We ran DFT (LDA) on tetragonal ordered PbS0.2Se0.2Te0.6 in I4mm and found that its theoretical band gap is 0.4 eV. When RuCoNiSi$_{6}$ in I4mm is calculated with rVV10, the density of states within about 0.2 eV of the Fermi level is 0.391 states/eV per atom. We ran PBE0 on 2H-SiGe and found that its theoretical smallest direct gap is 1.748 eV. We ran DFT-PBEsol on HfZr2TiO8 in Pm and found that its volume is 20 Å³/atom. When HgCdZn$_{2}$O$_{4}$ in P3m1 is calculated with DFT-PBE, the volume is 15 Å³/atom. We ran TPSS on CsRbAgAsCl$_{6}$ in F-43m and found that its volume is 29 Å³/atom. When Nb$_{3}$VN$_{4}$ in Pm-3m is calculated with WC, the net moment is 0.1 μB/atom. When LaRh$_{3}$Ga$_{2}$ in P6/mmm is calculated with MACE-MPA-0 (machine-learned potential), the volume is 18 Å³/atom. We ran DFT-PBEsol on Hg4Te2SeS in Cm (on the lattice of In4Te2SeS) (remark: doubtful: the gap is so narrow that the bands may be inverted) and found that its hole mass (harmonic mean over directions) is 0.620 m_e. We ran DFT-r2SCAN on Hf$_{2}$ZrTiS$_{8}$ in I-4 (remark: doubtful: it includes the strain energy of another functional's geometry) and found that its energy of formation is -1.5 eV/atom. When Hf$_{2}$Zr$_{3}$N$_{5}$ in R-3m (+1.5% (0001) biaxial strain) is calculated with DFT-PBE, the lattice constant a is 3.281 Å, the lattice constant c is 39.10 Å, the density is 9.573 g/cm³, the mean distance to the nearest neighbour is 2.285 Å, the shortest distance from Zr to its first shell of neighbours is 2.303 Å and the longest distance from Zr to its first shell of neighbours is 2.332 Å. In experiments on CdS (P63mc), the electron mass is 0.2 m_e (0 K). We ran PW91 on wurtzite CdS in P6$_{3}$mc and found that its mean electron mass is 0.12 m_e. We ran AM05 on TiPdGe$_{2}$ in Pmn2$_{1}$ and found that its theoretical band gap is 0.0 eV. When GeSi3 in P2/m is calculated with DFT (LDA), the volume is 20 Å³/atom. We ran WC on Ba$_{2}$ZrSnO$_{6}$ in P4/mmm (+1% (001) biaxial strain) and found that its hole mass (harmonic mean over directions) is 1.271 m_e. When Mg$_{6}$S$_{2}$SeTe$_{3}$ in Cm is calculated with SevenNet-0 (machine-learned potential), the bulk modulus is 40 GPa. We ran DFT-r2SCAN on NaCuHfN$_{2}$ in P-4m2 and found that its hole mass (harmonic mean over directions) is 1.505 m_e. When Ga$_{3}$AlAs$_{4}$ in R3m is calculated with PET-MAD-S 1.6 (machine-learned potential), the volume is 23 Å³/atom. Experimentally, LaAs (Fm-3m) has a volume of 29.09 Å³/atom (diffraction). When LaAs in F-43m is calculated with DFT-PBE, the volume is 39 Å³/atom. When GaBNP in Cm is calculated with DFT-PBEsol, the mean distance from the Ga site to its first shell of neighbours is 1.962 Å. When SnSi$_{2}$C$_{3}$ in Imm2 is calculated with rev-vdW-DF2, the energy of formation is 0.6 eV/atom. Experiment gives LiPdGa2 (Fm-3m) a volume of 13.87 Å³/atom (diffraction). When LiPdGa$_{2}$ in Fm-3m is calculated with DFT-PBEsol, the volume is 14 Å³/atom. We ran revPBE on L12 Pt$_{3}$Mn (FM ordering) and found that its theoretical band gap is 0.0 eV. We ran DFT-PBE on K$_{2}$TaSbO$_{6}$ in P4/mmm and found that its density is 6.091 g/cm³, its mean distance to the nearest neighbour is 2.174 Å, its lattice constant a is 4.027 Å, its lattice constant c is 8.019 Å and its mean distance from the Sb site to its 6 nearest neighbours is 2.012 Å.